Simulation summary

ordered AlP$_{0.5}$Sb$_{0.375}$As$_{0.125}$ in R3m (-4.5% biaxial strain in the (0001) plane) was studied in mBJ, where its calculated band gap equals 0.4 eV.
Within r2SCANh, AgCuCl2 in R3m is found to have a calculated band gap of 1.5 eV.
Within hybrid DFT (HSE06), 1T-HfSe$_2$ in P-3m1 (+4.5% shear strain between [11-20] and [0001]) (remark: doubtful: the step to a band edge, which was taken from another method's bands, may not hold here) is found to have a calculated band gap of 0.9 eV. Measurements on unstrained HfSe2 (P-3m1) find a band gap of 1.1 eV.
Ni3Sn2Sb2 in C2/m (-1% biaxial strain in the (100) plane) was studied in DFT (PBEsol), where its density of states within about 0.2 eV of the Fermi level equals 0.421 states/eV per atom, its energy relative to the unstrained cell equals 2.054 meV/atom and its mean in-plane stress, positive in tension equals -1.769 GPa.
TiRuCoNi in F-43m was studied in DFT (PBEsol), where its volume equals 12 Å³ per atom.
Within DFT (r2SCAN), pyrite-type NiAs$_2$ is found to have a density of states within about 0.4 eV of the Fermi level of 0.248 states/eV per atom.
ordered Cd$_{0.5}$Zn$_{0.5}$WO$_4$ in P2 was studied in DFT-LDA, where its volume equals 11 Å³ per atom.
ZrNb$_3$C$_4$ in R-3m (+2% biaxial strain in the (0001) plane) was studied in DFT (PBEsol), where its lattice constant a equals 3.243 Å, its lattice constant c equals 30.77 Å, its density equals 7.431 g/cm³, its mean distance to the nearest neighbour equals 2.260 Å, its shortest distance from Nb to its first shell of neighbours equals 2.249 Å and its longest distance from Nb to its first shell of neighbours equals 2.255 Å.
Within DFT (PBE), rock-salt NaCl in Fm-3m (+2% uniaxial strain along [001]) is found to have a calculated smallest direct gap of 5.130 eV. Measurements on unstrained NaCl (rock-salt, Fm-3m) find a band gap of 8.5 eV (approximate).
Within DFT (PBE), FeAg in P4/mmm (on the lattice of FePt) (remark: without LO-TO splitting) is found to have a highest zone-center phonon frequency of 253 cm⁻¹.
Within GW (G0W0 from PBE), tetragonal ZrO$_2$ (at 1.5 GPa) is found to have a calculated band gap of 5.5 eV. In the lab, ZrO2 (tetragonal, P42/nmc) at ambient pressure shows a band gap of 5.8 eV.
ordered WSe$_{0.5}$Te$_{1.5}$ in P-3m1 (P-3m1 order with 5% unlike pairs) was studied in PET-OMat-S+D3(BJ) (machine-learned potential), where its volume equals 23 Å³ per atom.
Hf2Zr3N5 in I4/mmm (on the lattice of Hf2Ti3N5) was studied in DFT (PBEsol) (remark: doubtful), where its density of states within about 0.2 eV of the Fermi level equals 0.271 states/eV per atom.
Within DFT (PBE), Sc2O2S in I4/mmm (on the lattice of Sc2O2Se) is found to have a mean electron effective mass of 4.56 electron masses.
Within DFT (PBE), a two-dimensional crystal of InSe (-1.5% biaxial strain in its plane) is found to have an ionization potential of 6.0 eV.
Within DFT (PBEsol), ZnTiO3 in R-3c is found to have a volume of 10 Å³ per atom.
GaAl3 in Cmmm was studied in DFT (r2SCAN), where its calculated band gap equals 0.0 eV.
TaTiS$_2$Te$_2$ in P-6m2 was studied in PBE+D3(BJ), where its formation energy equals -0.8 eV per atom.
Within DFT (r2SCAN), In$_3$Ga$_2$AlSb$_6$ in C222 is found to have a lattice constant a of 6.340 Å, a lattice constant b of 19.01 Å, a lattice constant c of 6.375 Å, a density of 5.365 g/cm³ and a mean distance to the nearest neighbour of 2.718 Å.
Within PET-OMat-S (machine-learned potential), cinnabar (HgS) in P3$_2$21 is found to have a shear modulus (Hill average) of 7.27 GPa, a Young's modulus (Hill average) of 16.92 GPa, an elastic constant C11 of 14.52 GPa, an elastic constant C12 of 2.51 GPa, an elastic constant C13 of 4.25 GPa and an elastic constant C33 of 28.73 GPa. Measurements on it find a C11 of 35 GPa (α (cinnabar)), a C12 of 7.02 GPa (cinnabar, single crystal), a C13 of 8.66 GPa (cinnabar, single crystal) and a C33 of 50.92 GPa (cinnabar, single crystal).
IrSi in Pm-3m (on the lattice of CoSi) was studied in SCAN, where its density of states within about 0.2 eV of the Fermi level equals 0.833 states/eV per atom.
Within PET-OMat-S (machine-learned potential), AgTlSe in Pnma is found to have a volume of 25 Å³ per atom. In the lab, AgTlSe (Pnma) shows a volume of 25.11 Å³/atom (diffraction).
KLaSn$_2$O$_6$ in P4/mmm (+1.5% uniaxial strain along [001]) was studied in PBE+D3(BJ), where its calculated smallest direct gap equals 1.706 eV.
Within PW91, fluorite-type CoSi$_2$ (-2% biaxial strain in the (001) plane) is found to have a volume of 13 Å³ per atom. Experimentally, unstrained CoSi2 (Fm-3m) has a volume of 12.87 Å³/atom (diffraction).